Computed values

crystal	space group	case	method	remark	result	experimental value
Cu2Al2Se3S	C2	-	r2SCAN	the crystal is unstable	energy to give off solid Se 0.95 eV per Se atom	-
InSiS₃	P3̄1m	start: r²SCAN	GW (G0W0 from r²SCAN)	-	calculated band gap 2.6 eV	-
FeZrNbO6	P42nm	-	r²SCAN+U	-	largest atomic moment 4.04 μB; magnetisation 0.00 T; lead of parallel spins over the best other order -6 meV per magnetic atom	-
V3GaN	Cmcm	no spin	r2SCAN	-	bulk modulus 203 GPa	-
Ho2Cu2Sn	Cmmm	-	r2SCAN	-	density 9.21 g/cm³; energy above competing phases 28 meV/atom; states at Fermi level 0.67 per eV per atom	-
Sr₅B₄SeO₁₄	P4/mnc	-	r2SCAN	-	bulk modulus 89 GPa	-
Cr₃Al	R3̄m	-	r2SCAN	-	formation energy -0.1 eV/atom	-
Zn₄MnTe₄Se	I4̄	-	r2SCAN	-	formation energy -0.6 eV/atom	-
Mg₁₄ZnMnO₁₆	P4/mmm	-	r²SCAN+U	-	largest atomic moment 4.15 μB; magnetisation 0.00 T; lead of parallel spins over the best other order -27 meV per magnetic atom	-
Nb₃Rh	Pm3̄n	-	r2SCAN	-	bulk modulus 214 GPa	-
ThSe₂Br₂	P1̄	-	HSE06	-	calculated least direct gap 2.82 eV	-
ScSe5	Cmcm	-	HSE06	-	calculated band gap 0.0 eV	-
baddeleyite-type ScOF	-	-	r2SCAN	-	volume 11 Å³/atom	volume 11.46 Å³/atom (diffraction)
BaCaZn₂Ge₂	P3̄m1	no spin	r2SCAN	-	formation energy -0.6 eV/atom	-
HfCuGa	P6₃mc	-	MS2	-	formation energy -0.5 eV/atom	-
MgI₂·2H₂O	C2/m	-	HSE06	-	calculated band gap 4.9 eV	-
Al₂SiS	I4̄2d	-	r2SCAN	-	density 2.19 g/cm³; energy above competing phases 77 meV/atom; cohesive energy 4.14 eV/atom	-
LiY₂TlO	P4/mmm	-	r2SCAN	-	magnetic moment 0.0 μB/atom	-
HfZrSeS₅	Pm	-	r²SCAN+rVV10	-	bulk modulus 42 GPa	-
Hf₂CN	R3̄m	-	r2SCAN	-	shear modulus 199 GPa; Young's modulus 477 GPa	-
Ba₆ZrO₈	Fm3̄m	(1 0 0)-oriented surface	r2SCAN	-	surface energy 0.5 J/m2	-
Ca₂PF	R3̄m	-	r2SCAN	-	magnetic moment 0.0 μB/atom	-
Co2Ge	Pnma	compare: mixture	LDA	-	calculated band gap in LDA 0.00 eV	Co2Ge (hexagonal, P63/mmc): band gap 0 eV (metallic, no gap)
V8Ga	I4/mmm	-	r2SCAN	-	shear modulus 50 GPa; Young's modulus 135 GPa	-